DFT results

With r²SCAN, we obtain for a neutral nitrogen vacancy (VN) in tetragonal BaBe₂N₂ (I4/mcm) (30-atom simulation cell) a computed largest spacing between adjacent energy levels near the Fermi level of 0.861 eV and a computed E_LUMO − E_HOMO of 0.000 eV. Calculations on orthorhombic TaVO₅ (Pnma) with PBEsol+U yield a computed largest spacing between adjacent energy levels near the Fermi level of 2.299 eV and a computed E_LUMO − E_HOMO of 2.299 eV. With DD-RSH-CAM, we obtain for silicon on the oxygen site (SiO) (6-fold site) in hexagonal La₂O₃ (1 out of 18) (remark: doubtful) a computed largest spacing between adjacent energy levels near the Fermi level of 1.311 eV. As measured, undoped La2O3 (P-3m1) has a band gap of 5.5 eV. Calculations on iron on the aluminum site (FeAl) in rhombohedral perovskite BiAlO₃ (1 out of 8) with HSE06 yield a computed largest spacing between adjacent energy levels near the Fermi level of 3.474 eV, a computed E_LUMO − E_HOMO of 3.474 eV, a total magnetization of the cell of 5 μB and a largest local spin magnetic moment μ_spin of 4.202 μB. Calculations on phosphorus on the nitrogen site (PN) (site 6 of 8) in monoclinic Sc₄GaAl₃N₈ (Cm) (1 out of 24) with HSE06 yield a computed largest spacing between adjacent energy levels near the Fermi level of 3.770 eV and a computed E_LUMO − E_HOMO of 3.770 eV. With LDA, we obtain for sulfur on the selenium site (SSe) in tetragonal SrCuSeF (P4/nmm) (1 out of 8) a computed largest spacing between adjacent energy levels near the Fermi level of 1.126 eV and a computed E_LUMO − E_HOMO of 1.126 eV. When SrCuSeF (P4/nmm) is measured, the optical gap is 2.8 eV (at an unstated temperature, by optical transmission, on a film). Calculations on sulfur on the oxygen site (SO) (site 1 of 3) in tetragonal K₂SrTa₂O₇ (I4/mmm) (1 out of 14) with HSE06 yield a computed largest spacing between adjacent energy levels near the Fermi level of 2.914 eV and a computed E_LUMO − E_HOMO of 2.914 eV. Measurements on K2SrTa2O7 (I4/mmm) find an optical gap of 3.8 eV (roughly, at an unstated temperature, by diffuse reflectance, on a powder). With HSE06+D3(BJ), we obtain for a neutral selenium vacancy (VSe) (site 3 of 3) in monoclinic Hf₂Zr₂S₅Se₃ (Pm) (24-atom simulation cell) (remark: doubtful: the moment doesn't fit the electron count, so bands are partly filled on this k-mesh) a computed largest spacing between adjacent energy levels near the Fermi level of 0.544 eV, a computed E_LUMO − E_HOMO of 0.000 eV, a total magnetization of the cell of 1.5 μB and a largest local spin magnetic moment μ_spin of 0.240 μB. Calculations on rhodium on the copper site (RhCu) in delafossite YCuO₂ (R3̄m) (doped with 14.3% rhodium) with DD-RSH-CAM yield a computed largest spacing between adjacent energy levels near the Fermi level of 3.822 eV, a computed E_LUMO − E_HOMO of 3.822 eV and a total magnetization of the cell of 2 μB. In experiments on undoped YCuO2 (phase not stated), the optical gap is 3.5 eV. With HSE06, we obtain for F substituting for O (site 2 of 2) in Ta2VO6 (P42/mnm) (1 in 24) (remark: not the ground state) a computed largest spacing between adjacent energy levels near the Fermi level of 0.921 eV, a computed E_LUMO − E_HOMO of 0.921 eV, a total magnetization of the cell of 11 μB and a largest local spin magnetic moment μ_spin of 2.351 μB. Calculations on LiNbO3-type ZnGeO₃ (R3c) with GGA-PBEsol yield a computed largest spacing between adjacent energy levels near the Fermi level of 1.665 eV and a computed E_LUMO − E_HOMO of 1.665 eV. Calculations on monoclinic Ti₃GeO₈ (P2) with SCAN yield a computed largest spacing between adjacent energy levels near the Fermi level of 2.559 eV and a computed E_LUMO − E_HOMO of 2.559 eV. With HSE06, we obtain for Ge substituting for O (5-fold site) in YAlO3 (Pnma) (1 in 24) a computed largest spacing between adjacent energy levels near the Fermi level of 2.330 eV and a computed E_LUMO − E_HOMO of 2.251 eV. With LDA, we obtain for bismuth on the tellurium site (BiTe) in tetragonal CuZn₂GaTe₄ (I4̄2m) (1 out of 16) a computed largest spacing between adjacent energy levels near the Fermi level of 0.358 eV and a computed E_LUMO − E_HOMO of 0.000 eV. With GW (G₀W₀@PBE), we obtain for a neutral Te-on-Sn antisite (site 3 of 3) in Pb3CdSn3Te7 (P1) (28-atom cell) a computed largest spacing between adjacent energy levels near the Fermi level of 0.452 eV and a computed E_LUMO − E_HOMO of 0.452 eV. Calculations on selenium on the sulfur site (SeS) in monoclinic Bi₂SO₆ (C2/c) (1 out of 4) with DD-RSH-CAM+SOC yield a computed largest spacing between adjacent energy levels near the Fermi level of 4.213 eV and a computed E_LUMO − E_HOMO of 4.213 eV.